First-principles data

We ran MACE-MPA-0+D3(BJ) (machine-learned potential) on wurtzite indium monoantimonide (P6₃mc) and found that its bulk modulus B0 is 44 GPa. As measured, InSb (F-43m) has a bulk modulus of 46.6 GPa (293 K).
We ran DFT (PBE) on half-Heusler titanium cobalt antimonide and found that its calculated band gap Eg is 1.05 eV.
When GaAlYLaO₆ (R3) ((0001) in-plane biaxial strain of +1.5%) is calculated with PBE0@PBE, the calculated band gap Eg is 6.55 eV.
When Pd₃PtGe₂Si₂ (Pm) (shear strain of +3.38% between the [100] and [010] directions) is calculated with PET-MAD-S 1.6 (machine-learned potential), the strain energy is 3.922 meV/atom and the σ_shear is 2.386 GPa.
We ran DFT (PBE) on scandium(III) nitride (ScN) (P6₃/mmc) (ε_biax = +1.5% in the (0001) plane, all other strains zero) and found that its me* is 0.38 m_0.
When SnGeO₂ (P4/nmm) (under uniaxial strain of +3% in the [110] direction) is calculated with rev-vdW-DF2, the calculated direct band gap is 1.893 eV.
When Ga3As2Sb (P3m1) is calculated with PET-OMAD-S (machine-learned potential), the elastic stiffness constant C44 is 30.64 GPa, the polycrystalline Poisson's ratio ν (Hill average) is 0.249, the Vickers hardness HV from an empirical formula is 5.141 GPa, the polycrystalline longitudinal sound velocity is 4.340 km s⁻¹, the polycrystalline transverse sound velocity is 2.509 km s⁻¹ and the ΘD (elastic) is 285.1 K.
We ran rigid-ion Morse (force field) on ZnMgO₂ (P3m1) and found that its volume is 11.8 Å³/atom.
When MoW₂O₉ (Cmmm) ((100) in-plane biaxial strain of +3%) is calculated with DFT (PBEsol), the calculated direct band gap is 0.963 eV.
We ran r2SCAN meta-GGA on tungsten dinitride (WN₂) (P6̄m2) (+2% strain along [11̄00], no Poisson relaxation) and found that its strain energy is 7.069 meV/atom and its longitudinal stress in uniaxial tension (+) or compression (−) is 11.65 GPa.
When GaInPSb (Pmm2) ((100) in-plane biaxial strain of -2.4%) is calculated with DFT (PBE), the lattice parameter along the a axis is 4.323 Å, the lattice parameter b is 4.213 Å, the c-axis lattice parameter is 5.977 Å, the crystal density is 5.145 g/cm3, the mean nearest-neighbour (NN) spacing is 2.535 Å and the distance from antimony to the closest atom in its first coordination shell is 2.616 Å.
We ran r2SCAN meta-GGA on NiW (P4/mmm) (ε_biax = +1.6% in the (001) plane, all other strains zero) (remark: without LO-TO splitting) and found that its highest-frequency Γ mode without LO–TO splitting is 203 cm-1.
We ran DFT (PBEsol) on ZnKSb (P6₃mc) and found that its me* is 0.04 m_0.
When Fe3Si (Fm-3m) is calculated with WC, the density of electronic states g(E) within roughly 0.2 eV on either side of the Fermi level is 0.811 states/eV per atom, the mean carrier speed at the Fermi energy is 2.334 10⁵ m/s, the near-EF spin polarization is -0.66 % and the max. atomic spin moment ms is 2.498 μB. In the lab, Fe3Si (Fm-3m) shows an ordered moment of 1.2 μB (for Fe).
When CoIr2 (P-3m1) (+3% biaxial strain in the (0001) plane, other dimensions held) is calculated with DFT (PBE), the density of electronic states g(E) within roughly 0.2 eV on either side of the Fermi level is 1.238 states/eV per atom, the mean carrier speed at the Fermi energy is 4.039 10⁵ m/s, the near-EF spin polarization is -21.06 %, the max. atomic spin moment ms is 1.632 μB, the strain energy is 51.25 meV/atom and the ⟨σ∥⟩ (tension positive) is 18.83 GPa.
When In4TeSeS2 (P3m1) (+2% biaxial strain in the (0001) plane) is calculated with PBE+D3(BJ), the strain energy is 4.914 meV/atom and the ⟨σ∥⟩ (tension positive) is 1.249 GPa.